MgCdZn2Te4 in P3m1, Se substituting for Te (next to 4 Zn), 1 in 16 by DD-RSH-CAM => calculated widest DOS gap near the Fermi level E<sub>F</sub> 2.169 eV, calculated energy gap between occupied and unoccupied states 2.169 eV
CuSiO<sub>3</sub> in Pmma, no. 51 by r²SCANh (remark: not the ground state; doubtful) => calculated widest DOS gap near the Fermi level E<sub>F</sub> 2.886 eV; vs measured: CuSiO3 (dehydrated dioptase, R-3): band gap = 3.52 eV (powder, 300 K, UV-VIS reflectance)
Ga<sub>3</sub>Al<sub>4</sub>N<sub>7</sub> in R3m, no. 160, P<sub>N</sub> (site 7 of 7), 3.57% P-doped by HISS => calculated widest DOS gap near the Fermi level E<sub>F</sub> 3.006 eV, calculated energy gap between occupied and unoccupied states 3.006 eV
InGaZnO<sub>4</sub> in R3m, no. 160, Se<sub>In</sub>, site fraction 1/4 by LDA => calculated widest DOS gap near the Fermi level E<sub>F</sub> 1.566 eV, calculated energy gap between occupied and unoccupied states 0.000 eV; vs measured: undoped InGaZnO4 (phase not stated): band gap = 3.4 eV
rock-salt PbSe, Hf<sub>Pb</sub>, 3.7% Hf-doped by HSE06 => calculated widest DOS gap near the Fermi level E<sub>F</sub> 1.026 eV, total spin magnetic moment of the cell 0.000 μB, largest local magnetic moment (spin contribution) 0.000 μB; vs measured: undoped PbSe (halite, Fm-3m): band gap = 0.27 eV
SrPdBi<sub>2</sub>O<sub>6</sub> in R3, no. 146, Ba<sub>Sr</sub>, site fraction 1/4 by MVS (remark: doubtful: the cells may differ in a second way, such as a distortion that only some of them made, so their differences needn't come from the stated change) => calculated widest DOS gap near the Fermi level E<sub>F</sub> 1.004 eV, calculated energy gap between occupied and unoccupied states 1.004 eV
SrCaSiO<sub>4</sub> in P2<sub>1</sub>/m, no. 11 by TASK => calculated widest DOS gap near the Fermi level E<sub>F</sub> 7.220 eV, calculated energy gap between occupied and unoccupied states 7.220 eV
Sc<sub>6</sub>TeO<sub>12</sub> in R-3, no. 148, Pb<sub>Sc</sub>, site fraction 1/12 by r²SCAN (remark: doubtful: the cell isn't fully relaxed) => calculated widest DOS gap near the Fermi level E<sub>F</sub> 1.791 eV, calculated energy gap between occupied and unoccupied states 0.240 eV
SnSSe in R3m, no. 160, neutral Se<sub>i</sub>, simulation box of 24 atoms by r²SCAN+D3(BJ)-ATM => calculated widest DOS gap near the Fermi level E<sub>F</sub> 0.266 eV, calculated energy gap between occupied and unoccupied states 0.000 eV; vs measured: SnSSe (alloy, P-3m1): band gap = 1.59 eV (nanostructure, diffuse reflectance)
CuAlTe2 in I-42d, Ag substituting for Cu, 1 in 8 by r²SCAN => calculated widest DOS gap near the Fermi level E<sub>F</sub> 1.622 eV, calculated energy gap between occupied and unoccupied states 1.622 eV; vs measured: undoped CuAlTe2 (I-42d): band gap = 2.06 eV
Ga<sub>3</sub>Al<sub>5</sub>N<sub>4</sub>P<sub>4</sub> in Pm, no. 6 by HSE06 (remark: doubtful) => calculated widest DOS gap near the Fermi level E<sub>F</sub> 0.561 eV
Pb<sub>3</sub>O<sub>4</sub> in Pbam, no. 55, Nb<sub>Pb</sub> (site 1 of 2), site fraction 1/12 by r²SCAN0 (remark: doubtful: the run may have ended in a false, metastable or unconverged electronic or spin state) => calculated widest DOS gap near the Fermi level E<sub>F</sub> 0.754 eV, calculated energy gap between occupied and unoccupied states 0.000 eV, total spin magnetic moment of the cell 0.000 μB, largest local magnetic moment (spin contribution) 0.000 μB; vs measured: undoped Pb3O4 (red lead, P42/mbc): band gap = 2.14 eV
HfS<sub>2</sub>, Ti<sub>Hf</sub> in a sheet, 11.1% Ti-doped by sX-LDA => calculated widest DOS gap near the Fermi level E<sub>F</sub> 1.367 eV, calculated energy gap between occupied and unoccupied states 1.367 eV
In<sub>4</sub>Al<sub>2</sub>P<sub>5</sub>As in Pmm2, no. 25, Pb<sub>Al</sub> (site 1 of 2), site fraction 1/4 by HSEsol (remark: doubtful) => calculated widest DOS gap near the Fermi level E<sub>F</sub> 0.399 eV, total spin magnetic moment of the cell 0.000 μB, largest local magnetic moment (spin contribution) 0.000 μB
In7AlP4As4 in Pm by HSE06 => calculated widest DOS gap near the Fermi level E<sub>F</sub> 1.026 eV, calculated energy gap between occupied and unoccupied states 1.026 eV
CuC<sub>4</sub>N<sub>2</sub>H<sub>4</sub>Cl<sub>2</sub>, neutral C<sub>N</sub> in a sheet, simulation box of 26 atoms by HSE06 (remark: doubtful) => calculated widest DOS gap near the Fermi level E<sub>F</sub> 2.536 eV